{"formula": "Pb5TeS4(10-14)", "sg": "R-3m", "xc": "r²SCAN+rVV10", "surface energy σ [J m-2]": 0.44}
{"formula": "BaSm5Al3Si9ON20", "sg": "P1", "xc": "hybrid DFT (HSE06)", "remark": "4f levels left out", "computed energy band gap [eV]": 4.02}
{"formula": "LiAg7Cd16Al8S32", "sg": "I-42m", "xc": "r²SCANh", "computed energy band gap [eV]": 2.50}
{"formula": "Sc2Pd3Ag3", "sg": "Pmmm", "xc": "DFT (r2SCAN)", "bulk modulus K [GPa]": 126}
{"formula": "KBiO2", "sg": "C2/c", "xc": "G0W0@r²SCAN (with r²SCAN's spin-orbit coupling added)", "computed min. direct gap (G0W0, incl. SOC) [eV]": 3.38, "computed ΔE_g (direct minus fundamental, SOC-corrected G0W0) [eV]": 0.00}
{"formula": "InSb2Se(210)", "sg": "P4/mmm", "xc": "r²SCAN+rVV10", "surface energy σ [J m-2]": 0.42}
{"formula": "Ag7CuCd4Si4S16", "sg": "P1", "case": "no spin", "xc": "r²SCANh", "theoretical density [g cm⁻³]": 4.50}
{"formula": "ZnSb2O6", "sg": "P42/mnm", "expt.": "band gap 3.31 eV (single crystal, 295 K, UV-vis absorption edge)", "xc": "hybrid DFT (HSE06)", "computed energy band gap [eV]": 2.77}
{"formula": "TlAg7Ga8O16", "sg": "P1", "xc": "r²SCANh", "bandgap calculated with spin–orbit coupling (SOC) [eV]": 2.02, "theoretical density [g cm⁻³]": 6.66, "E_compound − E_competing phases [meV/atom]": 70}
{"formula": "LiSn3Te4(110)", "sg": "Cmmm", "xc": "r²SCAN+rVV10", "electron work function [eV]": 4.17}
{"formula": "Cu16Zn7Sn8VS32", "sg": "P1", "xc": "DFT (r2SCAN)", "remark": "the magnetic order is undecided", "net magnetic moment μ [μB/atom]": 0.05}
{"formula": "Zn2SnS4", "sg": "I-4", "case": "(211) surface", "xc": "DFT (r2SCAN)", "surface energy σ [J m-2]": 0.60}
{"formula": "TiGe(001)", "sg": "Pnma", "xc": "DFT (r2SCAN)", "surface energy σ [J m-2]": 1.33}
{"formula": "InSn2I5", "sg": "I4/mcm", "xc": "r²SCAN+rVV10", "atomic volume [Å³ per atom]": 36.6}
{"formula": "RbSn3As3", "sg": "Pnma", "xc": "r²SCAN+rVV10", "E_b (hydrogenic donor) [meV]": 22.0, "effective Bohr radius of a hydrogenic donor [Å]": 22.4, "effective static dielectric constant seen by a point charge": 14.4}
{"formula": "Zn2GeO4", "sg": "P4_122", "expt.": "Zn2GeO4 (R-3): band gap 4.4 eV (powder, diffuse reflectance); Zn2GeO4 (willemite, R-3): band gap 4.6 eV", "xc": "hybrid DFT (HSE06)", "computed minimum direct energy gap [eV]": 3.76, "bandgap calculated with spin–orbit coupling (SOC) [eV]": 3.74}
{"formula": "BaIr2O6", "sg": "R3", "case": "(11-20) surface", "xc": "RPBE", "E_ads(O) from RPBE [eV]": 1.271, "E_ads of OOH (RPBE) [eV]": 3.22, "RPBE adsorption energy of O relative to that of OOH [eV]": -1.95}
{"formula": "InB3O6", "sg": "Ibam", "xc": "DFT (r2SCAN)", "formation energy per atom [eV per atom]": -2.32}
{"formula": "ZrCuSi", "sg": "Pnma", "case": "(010) surface", "xc": "DFT (r2SCAN)", "electron work function [eV]": 4.17}
{"formula": "ZnFeGe2O6", "sg": "C2/c", "xc": "r²SCAN+U", "formation energy per atom [eV per atom]": -1.79}
{"formula": "Ca2Pd5Cu5", "sg": "Pmmm", "xc": "DFT (r2SCAN)", "modulus of elasticity in shear [GPa]": 50, "Young's modulus E [GPa]": 131}
{"formula": "MnFeGa2", "sg": "I4/mmm", "xc": "DFT (r2SCAN)", "atomic volume [Å³ per atom]": 13.5}
{"formula": "Ti3GaC", "sg": "Cmcm", "case": "fluorine at an interstitial site", "xc": "DFT (r2SCAN)", "interstitial fluorine binding energy [eV]": 3.07, "lattice volume expansion due to a single fluorine interstitial [Å3]": 7.0, "change in total magnetic moment of the cell on adding one F atom [μB]": 0.00}
{"formula": "BaNd2NiO5", "sg": "Immm", "xc": "hybrid DFT (HSE06)", "remark": "4f moments left out", "highest magnetic moment on any atom [μB]": 1.64, "saturation magnetisation μ_0M_s [T]": 0.00, "E(lowest non-FM order) − E(FM) [meV per magnetic atom]": -51}